First-principles data

Crystal; Symmetry; System; Theory; Remark; Theoretical minimum direct energy gap [eV]; experiment
monoclinic zirconium diselenide; P21/m, No. 11; -; HSE06 hybrid DFT; -; 1.639; ZrSe2 (P-3m1): smallest direct gap 1.61 eV
monoclinic BiSb3STe5; Pm, No. 6; -1.2% axial strain in the [001] direction; HISS+SOC; doubtful: the gap is so narrow that the bands may be crossed or inverted; 0.130; -
rhombohedral CaCdO2; R-3m, No. 166; -; HLE16; -; 3.431; Cd0.5Ca0.5O (alloy, Fm-3m): optical gap 2.83 eV
tetragonal ordered In0.5Al0.5P; I-42d, No. 122; +3% (001) biaxial strain, out-of-plane dimension fixed; MS-PBEl; -; 1.765; In0.5Al0.5P (zincblende random alloy, F-43m): smallest direct gap 2.6 eV (film, low-temperature optical absorption)